Computed values

* Nb2MoSi6 [C222, #21]: optB86b-vdW mean density of states in a window of roughly ±0.2 eV centred on EF 0.320 states/eV per atom
* BaCaTiO4 [I4mm]: PBE atomic volume 14.2 Å^3/atom
* nickeline (NiAs) [P63/mmc], (11-20) surface, 3.6 Å film: PBE mean density of states in a window of roughly ±0.4 eV centred on EF 0.514 states/eV per atom
* FeCoMnNi [P4mm, #99], (110) surface, 8.2 Å thick: PBE mean density of states in a window of roughly ±0.2 eV centred on EF 0.710 states/eV per atom, near-EF spin polarization -38.85 %, maximum site-projected spin moment 3.594 Bohr magnetons
* gaspéite (NiCO3): PBE maximum site-projected spin moment 1.555 Bohr magnetons; vs measured: ordered moment = 1.9 μB (for Ni, at 4.5 K, by neutron diffraction, on a powder)
* rocksalt HfN, (001) surface, 9.1 Å thick: PBEsol E_vac − EF 2.36 eV; vs measured: HfN (Fm-3m): work function = 3.7 eV
* rhombohedral YOF [R-3m, #166], (0001) surface, 6.3 Å thick: HSE06@PBE calculated band-gap energy 6.25 eV; vs measured: bulk YOF (R-3m): band gap = 7.2 eV (powder)
* HfMoN2O2 [C2/m, #12], (110) surface, 11.2 Å thick: HSE06@PBE (remark: doubtful: the cells may differ in a second way, such as a distortion that only some of them made, so their differences needn't come from the stated change) calculated smallest valence-to-conduction band gap at the same k-point 2.849 eV
* HgZn2S3 [P3m1, #156], P-on-S substitution (site 5 of 6), site fraction 1/18: r²SCAN lattice parameter a 3.902 angstrom, unit-cell edge length c 19.63 angstrom, average distance from the dopant site to its 4 nearest neighbors 2.400 angstrom, relative change in mean atomic volume -0.109 %
* ordered LiTa0.5Nb0.5O3 [R3, #146], W-on-Ta substitution, site fraction 1/4: PBE+U (remark: doubtful) total spin moment ms of the cell 0.333 Bohr magnetons, maximum site-projected spin moment 0.138 Bohr magnetons
* LaYNb2O8 [C2], neutral Li interstitial, 24-atom cell, from the pure elements: PBEsol formation energy E_f 0.56 eV
* Y5Ru2 [C2/c, #15]: PBEsol closest atom–atom distance 2.708 angstrom
* In2GaSb3 [P3m1, #156], Cd-on-In substitution (site 2 of 2), site fraction 1/8: LDA mean density of states in a window of roughly ±0.4 eV centred on EF 0.193 states/eV per atom
* WMoSSe3 [Pmn21], V substituting for Mo, 1 in 4: r2SCAN+rVV10 (remark: doubtful: the moment doesn't fit the electron count, so bands are partly filled on this k-mesh) total spin moment ms of the cell 0.742 Bohr magnetons, maximum site-projected spin moment 0.581 Bohr magnetons
* cubic BAs [F-43m, #216], (110) surface, 10.1 Å thick: PBE+D3(BJ) E_vac − E_VBM 5.14 eV
* ordered Mg0.5Zn0.5Se [P63mc, #186]: PET-OMat-S (machine-learned potential) elastic constant C44 17.25 GPa
* TiZnGa2 [P4/mmm, #123], neutral Zn antisite on the Ti site, 32-atom simulation cell: PBE average nearest-neighbor outward relaxation at the defect site -0.013 angstrom, maximum host-atom displacement Δr_max 0.086 angstrom
* VS2 [P-3m1, #164], atomically thin sheet, 3-layer: r²SCAN mean density of states in a window of roughly ±0.2 eV centred on EF 0.671 states/eV per atom
* Ni2Al5 [R-3m, #166]: EAM (force field) arithmetic mean of the Voigt and Reuss shear moduli 49.37 GPa, Young's modulus E in the Hill approximation 129.8 GPa, elastic constant C11 183.6 GPa, elastic constant C12 81.91 GPa, elastic constant C13 76.71 GPa, elastic constant C33 211.6 GPa
* MgZn5S3Te3 [Pm, #6], neutral vacant Te site (site 2 of 3), 24-atom supercell, elemental reference states: PET-MAD-S 1.6 (machine-learned potential) formation energy E_f 3.27 eV
* Ga2O3, (100) thin film, ≈12 Å thick, Ga → Al substitution at the outermost Ga sites: LDA CBM depth below vacuum 4.66 eV
* CuAl3 [R-3m, #166], (11-20) surface, 8.5 Å thick: SevenNet-0 (machine-learned potential) surface energy γ 0.79 J m-2
* Ge5Si3 [Pmm2], neutral Si interstitial, 32-atom cell, Si-rich: r²SCAN formation energy E_f 4.54 eV
* TiPdZn2 [P4/mmm], In substituting for Zn, 25% In: PBEsol lattice parameter a 2.912 angstrom, unit-cell edge length c 7.202 angstrom, average distance from the dopant site to its 13 nearest neighbors 2.883 angstrom, relative change in mean atomic volume 6.103 %
* Ni2MnGa [I4/mmm, #139], (100) surface, 7.6 Å thick: PBE surface energy γ 1.75 J m-2
* Co2ZnSn [P4/mmm], (110) surface, 6.4 Å film: PBE calculated band-gap energy 0.00 eV
* La3AgSiS7 [P63]: vdW-DF-cx calculated largest energy gap near the Fermi level 1.917 eV, calculated gap between the highest occupied and lowest unoccupied levels 1.917 eV
* IrSn2 [Fm-3m]: LDA mean density of states in a window of roughly ±0.4 eV centred on EF 0.418 states/eV per atom
* α-PtO2 [P-3m1], sheet, 2 layers: GLLB-SC calculated band-gap energy 2.69 eV; vs measured: PtO2 (P-3m1): band gap = 1.8 eV (nanostructure, quoted from Jin et al.)
* TiNbSi4 [F222, #22], (110) surface, 6.2 Å thick: PBEsol E_vac − EF 4.24 eV
* InSbSeTe2 [R3m, #160], atomically thin sheet, 2-layer: LDA (remark: doubtful) CBM depth below vacuum 4.56 eV
* La5Sb3 [P63/mcm, #193]: LAK (remark: doubtful) mean density of states in a window of roughly ±0.4 eV centred on EF 0.874 states/eV per atom